First-principles data

[GGA-PBEsol] Hf2CSb in P63/mmc, No. 194 (remark: without LO-TO splitting): highest zone-center phonon = 582 cm⁻¹
[r²SCAN] Be4Te3O in P-43m, No. 215: volume = 17.7 Å³ per atom
[GGA-PBEsol] CsCl-type LuHg: bulk modulus = 82 GPa
[SCAN+rVV10] CrP in Cmcm: density of states within about 0.2 eV of the Fermi level = 0.864 states/eV per atom, mean Fermi velocity = 2.596 10⁵ m/s
[GGA-PBEsol] TiSiC2 in P3m1, at 12 GPa: volume = 10.7 Å³ per atom
[GGA-PBEsol] ZrNiCuSi2 (zirconium nickel copper silicide) in I-4m2, No. 119, uniaxial strain ε = -2.4% along [100]: lowest optical phonon at the zone centre (negative if imaginary) = 169.3 cm⁻¹
[AM05] NaLuTe2 (sodium lutetium telluride) in R-3m, No. 166 (remark: without LO-TO splitting): highest zone-center phonon = 167 cm⁻¹
[QSGW] hexagonal barium bromide, uniaxial strain ε = +3% along [1-100]: calculated smallest direct gap = 6.564 eV
[HISS] Pt2Mo-type MoNi2 in Immm: calculated band gap = 0.00 eV
[MACE-MPA-0 (machine-learned potential)] Mg2ZnCdSe4 (magnesium zinc cadmium selenide) in I-4, No. 82: volume = 27.0 Å³ per atom
[SevenNet-0 (machine-learned potential)] HfTiWC2 (hafnium titanium tungsten carbide) in R3m, No. 160: elastic constant C44 = 92.22 GPa, Poisson's ratio (Hill average) = 0.349, longitudinal speed of sound in a polycrystal = 5.865 km/s, transverse speed of sound in a polycrystal = 2.824 km/s, elastic Debye temperature = 404.2 K
[r²SCAN] SrCoAl6 in P4/mmm: density of states within about 0.2 eV of the Fermi level = 0.404 states/eV per atom
[HSE] GaAlN2 (gallium aluminum nitride) in P4/nmm, No. 129, shear strain of +3% between the [110] and [001] directions: calculated smallest direct gap = 3.503 eV
[SevenNet-l3i5 (machine-learned potential)] intermetallic InGa2Zn in Pmmm, No. 47 (remark: doubtful: it relaxed to a cell whose proportions differ from the given one's by over 8%): formation energy = 0.05 eV per atom
[r²SCAN] wurtzite boron phosphide, under biaxial strain of +1% in the (10-10) plane: lattice constant c = 5.343 Å, density = 2.927 g/cm³, mean distance to the nearest neighbour = 1.960 Å, shortest distance from B to its first shell of neighbours = 1.960 Å, longest distance from B to its first shell of neighbours = 1.998 Å, strain normal to the (10-10) plane = -0.173 %; vs measured: unstrained BP (F-43m): density = 2.9 g/cm³
[GGA-PBEsol] Na2MgZnB2N4 in C222, No. 21: formation energy = -0.50 eV per atom
[optB88-vdW] intermetallic MoWRh4Cu2 in Cmmm, No. 65: volume = 14.1 Å³ per atom
[GFN1-xTB (tight binding)] GeSi10C in P3m1, No. 156: volume = 20.3 Å³ per atom
[DFT-LDA] SrLi2GeS2Se2 in C2, No. 5 (remark: doubtful: it includes the strain energy of another functional's geometry): formation energy = -1.25 eV per atom
[rev-vdW-DF2] hcp ruthenium in P63/mmc, No. 194: volume = 13.7 Å³ per atom; vs measured: volume = 13.57 Å³/atom (diffraction)
[GGA-PBEsol] OsSi4Sb4 in P1, No. 1: volume = 22.6 Å³ per atom
[HSE] Mg2CdHg4S7 (magnesium cadmium mercury sulfide) in R3m, No. 160: calculated smallest direct gap = 1.098 eV
[HSE06+D3(BJ)] 4Hb-TaS2 in P63/mmc: lowest optical phonon at the zone centre (negative if imaginary) = 26.25 cm⁻¹
[GGA-PBEsol] Fr2Tl2I3Br in Pm, -1% uniaxial strain along [001]: energy relative to the unstrained cell = 0.112 meV/atom, uniaxial stress, positive in tension = -0.079 GPa
[HSE12s] intermetallic Mg4RhAg in P4/mmm, No. 123 (remark: without LO-TO splitting): highest zone-center phonon = 342 cm⁻¹
[EAM (force field)] intermetallic Zr5Pt3 in P-4m2, No. 115: volume = 20.6 Å³ per atom
[DFT-LDA] intermetallic LiScAuIn in F-43m, No. 216: electron effective mass = 0.77 electron masses
[HSE] InSbV2O8 in P2, No. 3: calculated band gap = 3.36 eV
[GGA-PBEsol] Ge4Se3S in Cm, No. 8: elastic Debye temperature = 141.1 K
[AFQMC] intermetallic BaMg2Bi2 in I4/mmm, No. 139: cohesive energy = 2.821 eV/atom
[DD-r2SCANH] Mg2GeO4 in P-3m1: calculated smallest direct gap = 7.431 eV; vs measured: Mg2GeO4 (spinel, Fd-3m): optical gap = 5.1 eV (film, spectroscopic ellipsometry)
[GGA-PBEsol] SrCaO2 (strontium calcium oxide) in R-3m, No. 166, under biaxial strain of -3% in the (11-20) plane: energy relative to the unstrained cell = 19.73 meV/atom, mean in-plane stress, positive in tension = -6.979 GPa